HSE06@PBE gives ferroelectric orthorhombic hafnium dioxide (-0.8% [010] uniaxial strain) a calculated E_gap of 6.34 eV. When unstrained HfO2 (phase not stated) is measured, the band gap is 5.8 eV. r2SCAN0 gives Ga4Al2P3Sb3 [Pm] a calculated E_gap of 1.18 eV. PET-OMat-S (machine-learned potential) gives Sc7V [P-6m2] an enthalpy of formation of 0.12 eV/atom. PBE+D3(BJ) gives epsilon-InSe [P-6m2] (+1.5% biaxial strain in the (0001) plane) an E(ε) − E(0) of 2.598 meV atom⁻¹ and an average of the two in-plane principal stresses (tension taken as positive) of 1.081 GPa. PBEsol predicts that an isolated sheet of aluminum trichloride (isotropic in-plane strain of +2%) has a VBM depth below vacuum of 7.88 eV. rev-vdW-DF2 predicts that ScGe2SbTe5 [P3m1] (biaxial ε∥ = -1.5%, (0001) plane) has a cell length a of 4.151 Å, a cell length c of 17.28 Å, a D_calc of 6.117 g/cc, a ⟨dNN⟩ of 2.915 Å, a d_min(Te–first shell) of 2.872 Å and a maximum first-shell Te–neighbour separation r_max of 3.259 Å. LDA gives RuPtNi2Si4 [Pm] (-1.5% [100] uniaxial strain) a mean density of states in a window of roughly ±0.2 eV centred on EF of 0.403 states/eV per atom. B3LYP gives rhombohedral barium titanium oxide [R3m] a calculated E_gap of 4.21 eV. Experiment gives BaTiO3 (tetragonal, P4mm) a band gap of 3.2 eV (approximate). SevenNet-l3i5 (machine-learned potential) gives BAl2Sb2As [P3m1] an enthalpy of formation of 0.16 eV/atom. SCAN predicts that TaVS5 [Pm] (0.5 GPa) has a mean density of states in a window of roughly ±0.2 eV centred on EF of 0.430 states/eV per atom. r²SCAN predicts that CuNiSn [I4/mmm] (in the unit cell of CuAuSn) has a calculated E_gap of 0.00 eV. PET-MAD-S 1.6 (machine-learned potential) predicts that InGaAlAs3 [Cm] has an enthalpy of formation of -0.47 eV/atom. PBEsol gives Pb2GaSbO6 [P4/mmm] (+2.25% [110] uniaxial strain, lateral dimensions fixed) a calculated E_gap of 0.48 eV. r²SCAN predicts that an isolated sheet of ScGe2SbS5 has a calculated E_gap of 0.96 eV. LDA gives Al2SeS [P-6m2] (remark: doubtful: it includes the strain energy of another functional's geometry) an enthalpy of formation of -0.81 eV/atom. HSE06@PBE predicts that ordered MgS0.5Se0.5 [P4/mmm] (+0.75% [110] uniaxial strain) has a calculated lowest direct bandgap of 3.205 eV. PBEsol gives Hf2WMo3N6 [P3m1] (1.5 GPa) a mean density of states in a window of roughly ±0.4 eV centred on EF of 0.386 states/eV per atom. PBE predicts that PtPdSi2 [P21/m] has a mean density of states in a window of roughly ±0.2 eV centred on EF of 0.267 states/eV per atom. LDA predicts that AgCrSSe [R3m] has a maximum spin magnetic moment on a single atom of 3.182 μ_B. PET-MAD-S 1.6 (machine-learned potential) predicts that ordered W0.5Mo0.5O3 [P21] (-2.25% [010] uniaxial strain, lateral dimensions fixed) has an E(ε) − E(0) of 3.438 meV atom⁻¹ and a σ_uniaxial (tensile > 0) of -2.745 GPa. PBEsol predicts that cadmium(II) sulfide [P63mc] (+0.75% [0001] uniaxial strain) has a cell volume per atom of 24.7 Å^3/atom. When unstrained CdS (F-43m) is measured, the volume is 24.81 Å³/atom (diffraction). PBE predicts that calcium manganate [Pm-3m] (7.5 GPa) has a maximum spin magnetic moment on a single atom of 2.597 μ_B. Experimentally, CaMnO3 (Pnma) at ambient pressure has an ordered moment of 2.6 μB (for Mn). r²SCAN predicts that rocksalt scandium monosulphide [Fm-3m] has a mean density of states in a window of roughly ±0.2 eV centred on EF of 0.516 states/eV per atom and a mean carrier speed at the Fermi energy of 7.498 10⁵ m/s. WC gives tungstic oxide [Pm-3m] a cell volume per atom of 13.9 Å^3/atom. When WO3 (P21/c) is measured, the volume is 13.24 Å³/atom (diffraction). WC gives Ga3P2As [P3m1] a cell volume per atom of 21.3 Å^3/atom. GW (G0W0@PBE) predicts that HfPtS4 [P2/m] (-1.6% uniaxial strain along [001]) (remark: doubtful: the step to a band edge, which was taken from another method's bands, may not hold here) has a calculated lowest direct bandgap of 1.577 eV. r²SCAN predicts that Na4Mg2SeS3 [P1] has a D_calc of 2.069 g/cc, a ⟨dNN⟩ of 2.637 Å, a cell length a of 7.815 Å, a cell length b of 7.818 Å and a cell length c of 8.877 Å. r2SCAN+D3(BJ) gives TiSn3Se8 [C2/m] (+1% biaxial strain in the (100) plane) a cell length a of 25.04 Å, a cell length b of 3.800 Å, a cell length c of 6.653 Å, a D_calc of 5.622 g/cc, a ⟨dNN⟩ of 2.663 Å and a d_min(Sn–first shell) of 2.702 Å. PET-MAD-S 1.6 (machine-learned potential) gives a sheet of MoSe2 (-0.5% uniaxial strain along a shortest lattice vector) (remark: without LO-TO splitting) a highest optical phonon frequency at Γ of 352 cm-1. PBE predicts that MgZrAs2 [R-3m] has an enthalpy of formation of -0.78 eV/atom. GLLB-SC predicts that ZnAl2ZrN4 [Pm] (6 GPa) has an effective mass of electrons of 0.38 mₑ. PET-OMAD-S (machine-learned potential) predicts that ordered Sn1.5Si1.5N4 [R3] has a lowest Γ-point phonon frequency excluding acoustic modes (imaginary reported as negative) of 105.2 cm-1.